Mo2RhCo (Pmmm, No. 47) / HSE / DOS near EF (about ±0.4 eV) 0.485 states/eV per atom / Voigt–Reuss–Hill shear modulus 145.3 GPa / Hill-averaged Young's modulus 374.5 GPa / VRH Poisson's ratio 0.288 / longitudinal acoustic velocity (polycrystalline average) 6.683 km s⁻¹ / isotropic aggregate VS 3.643 km s⁻¹
SrGeN2 (I-42d, No. 122), (110) surface plane, t_film = 4.0 Å / r²SCAN / electron affinity 2.07 eV
ZrCu2In, film with its surfaces parallel to the (110) planes, ~9 Å thick, outermost Cu replaced by Co / HISS (remark: doubtful) / E_vac − EF 4.25 eV
MoMnAs, (110) film, about 8 Å thick (on the ordered crystal's own axes) / GGA-PBEsol / unit-cell edge length a 3.946 Å / length of lattice vector b 5.580 Å / mean nearest-neighbour distance 2.351 Å / z_max − z_min of the atomic positions 5.994 Å
CsCdAs (P4/nmm, No. 129), (100) surface plane, t_film = 13.8 Å / GGA-PBEsol / theoretical energy gap 0.35 eV
kusachiite (Bi2CuO4), Pt incorporated on the Cu sublattice (PtCu), 1 out of 4 / HSE (remark: not the ground state) / theoretical widest band gap in the vicinity of the Fermi level 2.318 eV / theoretical HOMO-LUMO gap 2.318 eV / total spin moment ms of the cell 3 μB / largest atomic spin magnetic moment 0.738 μB; vs experiment: undoped Bi2CuO4 (JCPDS 84-1969 phase, P4/ncc): band gap = 1.72 eV (powder, UV-vis diffuse reflectance)
Ti4Pt2SiGe3 (Amm2) / rev-vdW-DF2 (remark: doubtful: it includes the strain energy of another functional's geometry) / mixing enthalpy with respect to P4/mbm Ti2PtSi2 and P4/mbm Ti2PtGe2 1.587 meV atom⁻¹
Sr3NiAl3Ge2 (P-62m) / MACE-MPA-0 (machine-learned potential) / bulk modulus 46 GPa
Te3As4 (C2/m, No. 12) / vdW-DF2 / DOS near EF (about ±0.4 eV) 0.176 states/eV per atom
Sr4Mg5La (P4/mmm, No. 123), (110) surface plane, t_film = 11.5 Å / HSE12s (remark: doubtful: it includes the strain energy of another functional's geometry) / specific surface energy 0.53 J/m²
La2YIn3Te6 (C2/m, No. 12) / r²SCAN / formation energy -1.22 eV per atom
Au2Cu3 (I4/mmm) / r²SCAN / unit-cell edge length a 3.104 Å / lattice constant c 14.47 Å / D_calc 13.92 g/cm³ / mean nearest-neighbour distance 2.601 Å / minimum interatomic distance 2.514 Å
La9ScSn2 (P4/mmm, No. 123), neutral vacancy on the La sublattice (VLa) (site 3 of 4), 24-site supercell, all Δμ = 0 relative to the elemental phases / HSE (remark: doubtful: it includes the strain energy of another functional's geometry) / ΔEf 0.97 eV
TaMo4Se10 (P1, No. 1), vanadium incorporated on the Mo sublattice (site 3 of 4), 1 out of 8 / HSE06+D3(BJ) / total spin moment ms of the cell 1.005 μB / largest atomic spin magnetic moment 1.376 μB
V8W5 (R-3m, No. 166), neutral vacancy on the vanadium sublattice (v_V) (14-fold site), simulation box of 52 atoms / optB88-vdW / DOS near EF (about ±0.4 eV) 0.961 states/eV per atom
ordered Si0.5Ge0.3125Sn0.1875 (P1, No. 1) / LDA / DOS near EF (about ±0.4 eV) 0.101 states/eV per atom